DFT results

PbO-type FeSe was studied in revPBE, where its atomic volume equals 30.4 A^3/atom. As measured, it has a volume of 19.66 Å³/atom (295 K, diffraction).

TlBiTe2 (R-3m) was studied in vdW-DF3-opt2, where its atomic volume equals 34.9 A^3/atom.

Within rVV10, Re3B (Cmcm) is found to have an atomic volume of 12.8 A^3/atom. Experimentally, it has a volume of 12.21 Å³/atom (diffraction).

EuRu4Sb12 (Im-3) was studied in revPBE+D3, where its atomic volume equals 23.1 A^3/atom.

K3CdB5O10 (P2_1/c) was studied in rVV10, where its atomic volume equals 13.6 A^3/atom. Experiment gives it a volume of 13.75 Å³/atom (296 K, diffraction).

Within revTPSS, ThRh3 (Pm-3m) is found to have an atomic volume of 16.9 A^3/atom. When it is measured, the volume is 18.17 Å³/atom (diffraction).

Within RPBE, Sc2Co (I4/mcm) is found to have an atomic volume of 19.2 A^3/atom. Experiment gives it a volume of 19.04 Å³/atom (diffraction).

Pd3Pb (Pm-3m) was studied in revTPSS, where its atomic volume equals 16.4 A^3/atom. When it is measured, the volume is 16.16 Å³/atom (diffraction).

CsCl-type FeAl was studied in HSEsol, where its atomic volume equals 13.1 A^3/atom. Experimentally, FeAl (Pm-3m) has a volume of 12.32 Å³/atom (diffraction).

Within r2SCANh, SrFe2As2 (I4/mmm) is found to have an atomic volume of 20.5 A^3/atom. Experiment gives it a volume of 19.04 Å³/atom (diffraction).

Within revTPSS, Ag (Fm-3m) is found to have an atomic volume of 16.6 A^3/atom. Experimentally, Ag (Fm-3m) has a volume of 16.87 Å³/atom (diffraction).

Within r2SCAN+D4, D022 TaAl3 is found to have an atomic volume of 15.5 A^3/atom. Experiment gives TaAl3 (I4/mmm) a volume of 15.75 Å³/atom (293 K, diffraction).